Ba2SrTeO6 (R-3) / HSE06 / calculated band gap 5.39 eV
Na2MgSnS4 (P2/m) / HSE06 / calculated band gap 1.63 eV
CaAg10P2 (I4/mmm) / r²SCAN / calculated band gap 0.00 eV
LiLaTi2O6 (Cmmm) / HSE06 / calculated band gap 3.32 eV
Li2CaS2 (P-3m1) / r²SCAN+rVV10 / calculated band gap 3.73 eV
Hf2N2S (P63/mmc) / HSE06 / calculated band gap 1.77 eV
Sr2TaTcO6 (Fm-3m) / r²SCAN / calculated band gap 0.00 eV
VCoB (Pnma) / GGA-PBEsol / calculated band gap 0.00 eV
zinc peroxide (Pa-3) / r²SCAN / calculated band gap 2.88 eV [measured: ZnO2 (Pa-3): band gap = 4.6 eV (nanostructure, optical absorption)]
Ca2CdWO6 (P21/c) / DD-r²SCANH with spin-orbit coupling / calculated band gap 5.20 eV
KSnBiAs2 (P3m1) / HSE06 / calculated band gap 0.54 eV
BaLa2S4 (I-42d) / HSE06 / calculated band gap 3.01 eV
mercury(II) thiocyanate (C2/m) / HSE06 / calculated band gap 3.46 eV
potassium iodate (R3c) / G0W0 with spin-orbit coupling / calculated band gap 5.04 eV [measured: KIO3 (P1): optical gap = 4.02 eV (single crystal, 298 K, optical absorption edge)]
Hg2HfCl6 (P312) / HSE06 / calculated band gap 2.90 eV
Ba2Cd2I (P63/mmc) / r²SCAN+rVV10 / calculated band gap 0.00 eV
Ta2CAs (P63/mmc) / GGA-PBEsol / calculated band gap 0.00 eV
Na6YBi3 (Immm) / HSE06 / calculated band gap 0.25 eV
Ga2OSe2 (Cm) / HSE06 / calculated band gap 3.01 eV
NaNbO2 (P63/mmc) / rev-vdW-DF2 / calculated band gap 1.46 eV
Ba3Hf3GeS10 (P-1) / r²SCAN+rVV10 / calculated band gap 1.38 eV
GaNbF6 (R-3) / G0W0 with spin-orbit coupling / calculated band gap 6.74 eV
GeO2 (P-31m) / HSE06 / calculated band gap 5.55 eV [measured: GeO2 (rutile, P42/mnm): band gap = 4.68 eV (10 K, optical absorption)]
Na3Sn2Cl7 (P1) / HSE06 / calculated band gap 3.98 eV